DFT results

We ran DFT (PBEsol) on Sr3Fe2O5 (Immm) and found that its unit-cell parameter a is 3.547 angstrom, its unit cell dimension b is 3.785 angstrom, its unit-cell parameter c is 20.02 angstrom, its volumetric mass density is 5.616 g/cm3, its average nearest-neighbor distance is 2.088 angstrom and its shortest Fe nearest-neighbour distance is 1.888 angstrom. When Sr3Fe2O5 (Immm) is measured, a = 3.517, b = 3.954, c = 20.917 Å (synchrotron powder X-ray diffraction, on the paper's own axes).
We ran PET-MAD-S 1.6 (machine-learned potential) on trigonal ordered Sn0.5Si0.5C (P3m1) (-1.5% uniaxial strain along [1-100]) and found that its mean atomic volume is 13.0 A^3/atom.
When monoclinic Cu5In3O4 (C2/m) is calculated with DFT (PBE), the mean atomic volume is 17.1 A^3/atom.
We ran DFT (LDA) on Pb4C3Ge (P-43m) and found that its density of states N(E) averaged over approximately E_F ± 0.2 eV is 0.072 states/eV per atom, its Voigt–Reuss–Hill shear modulus is 52.30 GPa, its E_VRH is 130.5 GPa, its stiffness matrix element C11 is 136.0 GPa, its stiffness matrix element C12 is 61.43 GPa and its stiffness matrix element C44 is 65.59 GPa.
We ran DFT (r2SCAN) on BaPbTi2O6 (P4/mmm) (on the lattice of SrPbTi2O6) (remark: doubtful) and found that its effective mass of electrons is 0.67 mₑ.
We ran DFT (PBEsol) on orthorhombic ordered AgCl0.6I0.4 (Immm) (+1% biaxial strain in the (001) plane) and found that its mean atomic volume is 23.0 A^3/atom.
We ran PET-OMat-S (machine-learned potential) on monoclinic GeNi3Si2 (P21/m) (-1% biaxial strain in the (001) plane) and found that its mean atomic volume is 12.0 A^3/atom.
We ran SevenNet-l3i5 (machine-learned potential) on monoclinic Ge2Sb2Se2Te3 (Cm) (remark: without LO-TO splitting) and found that its highest optical phonon frequency at Γ is 186 1/cm.